Simulation summary

compound & space group & system & experiment & functional & remark & bulk elastic modulus [GPa] \\
\hline
ordered Hf$_{0.25}$Zr$_{0.75}$S$_{0.5}$Se$_{1.5}$ & Pm & - & - & PBE+D3(BJ) & - & 37 \\
ZrGe$_{2}$SiO$_{8}$ & Cmm2 & - & - & DFT (LDA) & - & 252 \\
ordered Ge$_{2.5}$Sn$_{0.5}$N$_{4}$ & R$\bar{3}$m & - & - & SevenNet-l3i5+D3(BJ) (machine-learned potential) & - & 214 \\
InSc$_{2}$N$_{3}$ (indium scandium nitride) & Immm & - & - & DFT-PBE & - & 184 \\
InGa4AlP6 & P3m1 & - & - & SevenNet-l3i5 (machine-learned potential) & - & 69 \\
Sn3GeSi2N8 & C2 & - & - & PET-OMAD-S (machine-learned potential) & - & 146 \\
cristobalite-type BPO4 & I-4 & - & bulk modulus = 56 GPa (powder, high-pressure X-ray diffraction) & PET-OMat-S (machine-learned potential) & - & 60 \\
Al$_{3}$NAsSb & P3m1 & - & - & DFT (LDA) & doubtful: the cell is unstable against strain in DFT & 71 \\
In$_{3}$Ga$_{2}$AlP$_{6}$ (indium gallium aluminum phosphide) & Cm & - & - & PET-OMAD-S (machine-learned potential) & - & 72 \\
MoFe2Al & I4/mmm & - & - & MACE-MPA-0 (machine-learned potential) & doubtful & 212 \\
magnesium chloride & Pnnm & - & - & DFT (LDA) & - & 47 \\
cubic rubidium lead iodide & - & - & - & PET-OMAD-S (machine-learned potential) & - & 17 \\
Fe4Co3Pd & Im-3m & - & - & PET-OMat-S (machine-learned potential) & - & 170 \\
MgCdHgSe$_{3}$ (magnesium cadmium mercury selenide) & P3m1 & - & - & PBEsol+D3(BJ) & - & 54 \\
chalcopyrite zinc germanium arsenide & - & - & - & DFT (r2SCAN) & - & 71 \\
tantalum nitride & P6$_{3}$/mmc & using the MoN cell parameters & unstrained TaN (phase not stated): bulk modulus = 288 GPa & PET-OMat-S (machine-learned potential) & - & 464 \\
TiN & Fm-3m & on the lattice of InN & unstrained TiN (cubic, Fm-3m): bulk modulus = 325 GPa & DFT-PBEsol & - & 55 \\
ZrVTi$_{2}$Si$_{4}$ (zirconium vanadium titanium silicide) & Cmmm & - & - & PET-OMat-S (machine-learned potential) & - & 128 \\
ordered Sn$_{0.5}$Si$_{0.5}$AlO$_{3}$ & R3 & - & - & MACE-MPA-0 (machine-learned potential) & - & 173 \\
Li2Cr3SeO8 & R-3m & - & - & PET-OMat-S (machine-learned potential) & - & 117 \\
ordered RuGe$_{0.25}$Si$_{0.75}$ & R3 & - & - & PET-OMat-S (machine-learned potential) & - & 187 \\
ordered Sr$_{0.5}$Ca$_{0.5}$H$_{2}$ & Pmn2$_{1}$ & - & - & SevenNet-l3i5 (machine-learned potential) & - & 43 \\
ordered AlSe$_{0.5}$S$_{0.5}$ & P$\bar{6}$m2 & using the Ga$_{2}$SeS cell parameters & - & PBE+D3(BJ) & - & 35 \\
Ti$_{2}$WC$_{2}$Si & P6$_{3}$mc & - & - & PET-MAD-S 1.6 (machine-learned potential) & - & 194 \\
Pb$_{3}$Si$_{3}$N$_{8}$ & R3 & - & - & PET-OMat-S (machine-learned potential) & - & 132 \\
Hf$_{2}$ZrGe$_{2}$O$_{10}$ & R3m & - & - & PET-OMat-S (machine-learned potential) & - & 227 \\
ordered ZnS$_{0.25}$Se$_{0.25}$Te$_{0.5}$ & P2/m & - & - & MACE-MPA-0 (machine-learned potential) & - & 61 \\
KYS2 & R-3m & - & - & DFT (LDA) & - & 54 \\
Al3N2P & P3m1 & - & - & DFT-PBEsol & - & 131 \\
elpasolite-type Cs$_{2}$AgInF$_{6}$ & - & - & - & DFT-PBEsol & - & 48 \\
ScPb$_{2}$SbO$_{6}$ & P4/mmm & - & - & MACE-MPA-0 (machine-learned potential) & - & 142 \\
CsCl-type rhodium aluminide & - & - & - & DFT-PBEsol & - & 209 \\